Calculations on Ag4BeF6 (Cc, #9) with r²SCAN yield an E(VB) − E(VB−1) of 0.00 eV.
With r²SCAN, we obtain for Mg6Ag2Al (Immm) an interband contribution to ε2 at 0.5 eV of 156, an interband contribution to ε2 at 0.75 eV of 96, an interband contribution to ε2 at 1 eV of 72, an interband contribution to ε2 at 1.25 eV of 51, an interband contribution to ε2 at 1.5 eV of 33 and an interband contribution to ε2 at 2 eV of 16.
With r²SCAN, we obtain for hexagonal Tb(OH)3 (P63/m, #176) a mean Tb Bader volume of 13.0 Å^3, a mean O Bader volume of 13.1 Å^3 and a mean H Bader volume of 2.8 Å^3.
With r²SCAN, we obtain for Mg2AgAu5 (I4/mmm, #139) a lightness (L*) of 85, a CIELAB red-green coordinate a* of 6, a CIELAB b* of 5 and a C* of 7.
Calculations on V3Ru5 (Cmmm, #65) with r²SCAN yield a volume of 13 Å³ per atom.
With r²SCAN, we obtain for Sc3AsS (Pnma, #62) an elastic shear modulus of 57.3 GPa, an elastic modulus (E) of 141 GPa, a ν of 0.23, a ρ_calc of 4.19 g/cm^3, a bulk modulus of 87.8 GPa and a universal elastic anisotropy (AU) of 0.33.
Calculations on Y6AuTe3S2 (C2/m) with r2SCAN+rVV10 yield a lightness (L*) of 63, a CIELAB red-green coordinate a* of 2, a CIELAB b* of 10 and a C* of 11.
Calculations on ScTi4S8 (R-3m, #166) with r²SCAN yield a Fermi-level density of states of 0.49 per eV per atom.
Calculations on Yb4Bi3O12 (P1, #1) with r²SCAN yield a magnitude of the spin contribution to the ytterbium magnetic moment in the presence of SOC of 0.83 μB.
Calculations on CaSnIrO6 (P-31c, #163) with r²SCAN yield a hull distance of 42 meV/atom, a cohesive energy of 4.96 eV/atom, a ρ_calc of 6.21 g/cm^3 and a DFT+SOC formation energy of -1.687 eV/atom.
With r²SCAN, we obtain for AuAlS2 (Cc, #9) an average Au Bader charge of 0.12 e, an average Al Bader charge of 2.34 e and an average S Bader charge of -1.23 e.
With r²SCAN, we obtain for YbRu2P2 (I4/mmm) a Re(ε) at 633 nm of 7.2 and an imaginary dielectric function ε2(633 nm) of 15.
Calculations on CeAm2O6 (P-3m1, #164) with r²SCAN yield a lightness (L*) of 44, a CIELAB red-green coordinate a* of -4, a CIELAB b* of -11 and a C* of 12.
Calculations on CoP3O9 (P-1, #2) with HSE yield a computed direct band gap of 2.73 eV.
With r2SCAN+rVV10, we obtain for Re2O5(SO4)2 (Pba2, #32) a volume of 14 Å³ per atom. In the lab, it shows a volume of 14.13 Å³/atom (153 K, diffraction).
With r²SCAN, we obtain for BaNi2Zn9 (I41/amd) an abs. cross section per particle volume (small sphere in water, 400–700 nm) of 15 μm²/μm³ and an abs. cross section per particle volume (small sphere in water, 700–1350 nm) of 4.7 μm²/μm³.